PBE0 gives rhombohedral GaO6Sc3 [R3] (at a pressure of 10 GPa) a computed smallest direct gap of 6.861 eV.
rSCAN predicts that rhombohedral Pb6S7Sn [R-3] (remark: doubtful: it includes the strain energy of another functional's geometry) has an energy of formation of -0.64 eV per atom.
PBEsol gives cubic InNPr3 [Pm-3m] (+1.6% (001) biaxial strain, out-of-plane dimension fixed) a mean distance to the nearest neighbour of 2.647 Å, a shortest distance from Pr to its first shell of neighbours of 2.425 Å and a longest distance from Pr to its first shell of neighbours of 2.464 Å.
rev-vdW-DF2 gives tetragonal GeSe2Sn [P4mm] a volume of 25.8 Å³ per atom.
PET-OMat-S (machine-learned potential) predicts that a free-standing 2D crystal of Bi2SSeTe has a lowest optical phonon at the zone centre (negative if imaginary) of 37.91 cm⁻¹.
LDA predicts that CuAu-ordered GaInSb2 [P-4m2] (-0.5% equibiaxial strain in (001)) has a lowest optical phonon at the zone centre (negative if imaginary) of 42.51 cm⁻¹.
PBEsol predicts that monoclinic AlGa7N8 [Cm] has an energy of formation of -0.70 eV per atom.
PBEsol gives orthorhombic BaO6Ru2Sr [Imm2] (ε = +3% along [010], all other strain components zero) a density of states within about 0.2 eV of the Fermi level of 0.506 states/eV per atom, a spin polarisation near the Fermi level of -18.42 %, a largest spin moment on one atom of 1.172 μB, an energy relative to the unstrained cell of 9.510 meV/atom and a uniaxial stress, positive in tension of 8.110 GPa.
PBEsol predicts that rhombohedral N4Si2Zr [R3m] (remark: without LO-TO splitting) has a top optical phonon of 917 cm⁻¹.
PBE gives WC-type MoN [P-6m2] (-1% uniaxial strain along [1-100]) a volume of 10.1 Å³ per atom. As measured, unstrained MoN (P63mc) has a volume of 10.01 Å³/atom (diffraction).
r2SCAN gives PdNi [R-3m] a computed band gap of 0.00 eV.
LDA gives monoclinic Ge2N4Si [Cc] (remark: doubtful) a hole mass (harmonic mean over directions) of 1.248 m_e.
PET-OMAD-S (machine-learned potential) predicts that orthorhombic GePt4Si3 [Pmc21] (uniaxial strain ∥ [010]: -1%) has an energy relative to the unstrained cell of 0.914 meV/atom and a uniaxial stress, positive in tension of -1.870 GPa.
PBEsol predicts that tetragonal N5NbTi4 [I4/mmm] has a volume of 9.6 Å³ per atom.
PET-OMat-S (machine-learned potential) predicts that monoclinic C2Hf3N3SiZr3 [Cm] (+0.8% equibiaxial strain in (001)) has an energy relative to the unstrained cell of 2.011 meV/atom and a mean in-plane stress, positive in tension of 2.902 GPa.
PET-OMAD-S (machine-learned potential) gives hexagonal MoN2Zr [P-6m2] (+1% equibiaxial strain in (0001)) a volume of 10.8 Å³ per atom.
PBE predicts that CrFeO3 [R-3] (remark: doubtful: the gap is so narrow that the bands may be crossed or inverted) has a computed band gap of 0.08 eV. Experimentally, CrFeO3 (alloy, R-3c) has a band gap of 1.67 eV (diffuse reflectance at room temperature).
MACE-MPA-0 (machine-learned potential) predicts that tetragonal AsIn2Sb [P-4m2] has a lowest optical phonon at the zone centre (negative if imaginary) of 48.01 cm⁻¹.
PBE predicts that hexagonal La2N2S2Zr [P-6m2] has a volume of 20.7 Å³ per atom.
r2SCAN gives cubic CaHfO6SrZr [F-43m] (at a pressure of 3 GPa) a volume of 13.7 Å³ per atom.
rigid-ion Morse (force field) gives c-zirconium dioxide an energy relative to the C2/m structure of -132.6 meV/atom.
PBE predicts that orthorhombic platinum digermanide [Pnnm] has a lattice constant a of 5.825 Å, a lattice constant b of 6.279 Å, a lattice constant c of 2.993 Å, a density of 10.33 g/cm³ and a mean distance to the nearest neighbour of 2.535 Å. As measured, it has a = 5.779, b = 6.197, c = 2.914 Å (diffraction, on the paper's own axes).
PW91 gives monoclinic InLaN6Sc4 [C2/m] a computed smallest direct gap of 1.470 eV.
HSE06@PBE predicts that Ge3N4 [Fd-3m] (on the lattice of Si3N4) has a computed band gap of 4.08 eV.